Simulation summary

Within HSE06, orthorhombic ordered Sc₀.₂₅Al₀.₇₅N (Amm2) (at 10 GPa) is found to have a calculated Eg (direct) of 4.470 eV.
orthorhombic MoNb₄Ta (Cmmm) was studied in r²SCAN+SOC, where its mean atomic volume equals 17.5 Å³/atom.
Within HSE06, trigonal GeIn₂La₃ (P3̄m1) is found to have a mean atomic volume of 29.1 Å³/atom.
Within OFR2, tetragonal HgLi₂Se₄Si (I4̄) (remark: doubtful) is found to have a reciprocal of the direction-averaged inverse hole effective mass of 0.561 m0.
Within HSE06, Zr5W (C2/m) is found to have a calculated VBM–CBM gap of 0.00 eV.
Within RS-DDH, cubic HfPtSi (F4̄3m) (at 10 GPa) is found to have a calculated VBM–CBM gap of 1.70 eV.
Cs2PtF4Cl2 (I4/mmm) was studied in PBEsol, where its Debye temperature derived from elastic moduli equals 137.2 K.
Within r²SCAN+SOC, rhombohedral BIn₃NSb₃ (R3m) is found to have a DOS near EF (about ±0.2 eV) of 0.235 states/eV per atom.
cubic AlLi₂Pd (F4̄3m) (on the lattice of Li2AgAl) was studied in rev-vdW-DF2, where its DOS near EF (about ±0.2 eV) equals 0.403 states/eV per atom and its Fermi velocity averaged over the Fermi surface equals 8.011 10⁵ m/s.
Within HSE06, orthorhombic AgCuHf₂ (Cmm2) is found to have a mean atomic volume of 18.4 Å³/atom.
Within HSE06, tetragonal BaGe₂PdSi (I4mm) (+3% biaxial strain in the (100) plane, other dimensions held) (remark: without LO-TO splitting) is found to have an ω_max(Γ) of 240 cm⁻¹.
Within r2SCAN, W3Fe5 (P4/mmm) (at 3 GPa) is found to have a DOS near EF (about ±0.2 eV) of 0.518 states/eV per atom, a spin polarization near EF of 14.12 % and a maximum site-projected spin moment of 2.446 μB.
Within PBEsol, Mg4TaNbN6 (C2) is found to have a formation energy from the elements of -1.14 eV atom⁻¹.
CTiV (P3m1) (1 + 1 superlattice) was studied in LDA, where its calculated VBM–CBM gap equals 0.00 eV.
monoclinic ordered Hf₀.₅Zr₀.₅GeO₄ (Cm) (on the lattice of HfTiGe2O8) was studied in r2SCAN, where its lowest zone-centre optic mode frequency (negative when imaginary) equals 86.95 cm⁻¹.
ScNbO4 (C2/m) (+2.4% biaxial strain in the (001) plane) was studied in DSH, where its calculated VBM–CBM gap equals 6.10 eV. When unstrained ScNbO4 (monoclinic wolframite-type, P2/c) is measured, the band gap is 4.8 eV (powder, UV-vis diffuse reflectance).